{"compound": "NbRh3", "space_group": "Pm-3m, #221", "method": "PET-OMAD-S (machine-learned potential)", "remark": "without LO-TO splitting", "highest Γ-point phonon frequency [cm^-1]": 214}
{"compound": "zinc blende BeTe", "method": "PW91+SOC", "calculated VBM–CBM gap [eV]": 1.68, "observed": "band gap = 2.8 eV (zinc blende, 300 K, indirect, optical reflection)"}
{"compound": "2H-CuGaO2", "space_group": "P6_3/mmc, #194", "method": "WC", "mean atomic volume [A^3/atom]": 11.2, "observed": "CuGaO2 (R-3m): volume = 11.32 Å³/atom (diffraction)"}
{"compound": "Heusler LiIrGa2", "system": "pressurized to 9 GPa", "method": "LDA", "mean atomic volume [A^3/atom]": 12.5, "observed": "LiIrGa2 (Fm-3m) at ambient pressure: volume = 13.53 Å³/atom (diffraction)"}
{"compound": "scheelite HfGeO4", "method": "PBEsol", "bulk modulus B [GPa]": 236, "observed": "bulk modulus = 242 GPa (high-pressure angle-dispersive powder X-ray diffraction)"}
{"compound": "AuBaAs", "space_group": "P-6m2, #187", "method": "MS2", "electronic DOS in a window of about ±0.2 eV centered on the Fermi energy [states/eV per atom]": 0.240, "mean Fermi velocity ⟨vF⟩ [10⁵ m/s]": 2.711}
{"compound": "zinc blende AlP", "space_group": "F-43m, #216", "system": "pressurized to 2 GPa", "method": "HSE06", "calculated direct gap Eg,dir [eV]": 4.444, "observed": "AlP (cubic, F-43m) at ambient pressure: smallest direct gap = 3.6 eV (4.2 K, at Γ point)"}
{"compound": "gamma TiAl", "method": "PW91", "electronic DOS in a window of about ±0.2 eV centered on the Fermi energy [states/eV per atom]": 0.901, "mean Fermi velocity ⟨vF⟩ [10⁵ m/s]": 3.713}